| Formula | Symmetry | Theory | Result | measured |
|---|---|---|---|---|
| FeBeSi | Fdd2, no. 43 | DFT-r2SCAN | compression modulus 218 GPa | - |
| Ag₂AsCl₅ | P-1, no. 2 | DFT-r2SCAN | volume 26.2 Å³ per atom | - |
| Tb₂Mg₇Ru | P4/mmm, no. 123 | DFT-r2SCAN | volume 22.9 Å³ per atom | - |
| Al2O3 | P-31c | DFT-HSE06 | ΔE_f -3.06 eV/atom | Al2O3 (phase not stated): formation enthalpy = -1669.8 kJ/mol (298 K) |
| PbCr₃O₆ | C2/m, no. 12 | r2SCAN+rVV10 | maximum on-site magnetic moment 2.21 μB; net magnetization 0.00 T; modulus of the electron spin polarization P(E_F) 0.0 %; energy of the lowest non-ferromagnetic order relative to the ferromagnetic state -11 meV per magnetic atom | - |
| UIrGe | Pnma | DFT-r2SCAN | magnetic moment 0.00 μB/atom | - |
| alpha-PbF2 | Pnma | r2SCAN+rVV10 | theoretical lowest direct bandgap 4.92 eV | PbF2 (cubic, Fm-3m): band gap = 5.0 eV |
| VClF₂ | C2/c, no. 15 | r2SCAN+U | theoretical lowest direct bandgap 1.33 eV | - |
| CoSn2 | I4/mcm | DFT-r2SCAN | modulus of rigidity 63 GPa; Young's modulus E 159 GPa | - |
| Rb2AgSbI6 | P-3 | r2SCAN+rVV10 | mass per unit volume 4.73 g/cm3; energy above the convex hull of competing phases 28 meV/atom; cohesive energy per atom 2.52 eV/atom | - |
| CuCd(OH)₄ | P2₁, no. 4 | r2SCAN+D4 | magnetic moment 0.00 μB/atom | - |
| EuGdO₂Br | C2/m, no. 12 | DFT-PBE | volume 20.8 Å³ per atom | - |
| Rh₃TlB | Pm-3m, no. 221 | DFT-r2SCAN | theoretical band-gap energy 0.00 eV | - |
| TlSbTeSe | Pm, no. 6 | DFT-HSE06 | theoretical lowest direct bandgap 0.74 eV | - |
| RbMnSb | P4/nmm, no. 129 | DFT-PBE | maximum on-site magnetic moment 3.94 μB; net magnetization 0.00 T; energy of the lowest non-ferromagnetic order relative to the ferromagnetic state -332 meV per magnetic atom | ordered moment = 4.22 μB (for Mn, at 9.9 K, by neutron diffraction) |
| CsNiF₃ | R-3m, no. 166 | r2SCAN+U | magnetic moment 0.00 μB/atom | CsNiF3 (phase not stated): saturation moment per atom = 0.12 μB (4.2 K, not the form ordering near 2.7 K) |
| RaAg₂S₂ | I4₁/amd, no. 141 | r2SCAN+rVV10 | ΔE_f -0.99 eV/atom | - |
| Ce₂Pt₃Si₅ | Ibam, no. 72 | DFT-r2SCAN | ΔE_f -1.04 eV/atom | - |
| Cs₂Cu₂TiSe₄ | P4₂/mcm, no. 132 | HSEsol | magnetic moment 0.00 μB/atom | - |
| CrSeCl | I41md | DFT-r2SCAN | mass per unit volume 4.21 g/cm3; cohesive energy per atom 3.59 eV/atom | - |
| VNi₃Al₂ | P-3m1, no. 164 | DFT-r2SCAN | modulus of rigidity 84 GPa; Young's modulus E 221 GPa | - |
| CsYZnTe3 | Cmcm | DFT-HSE06 | theoretical band-gap energy 2.11 eV | - |
| CsSb₂O₃Br | Fmm2, no. 42 | r2SCAN+rVV10 | volume 25.8 Å³ per atom | - |
| Gd₃Rh₂IrSn₃ | P-62m, no. 189 | DFT-r2SCAN | compression modulus 117 GPa | - |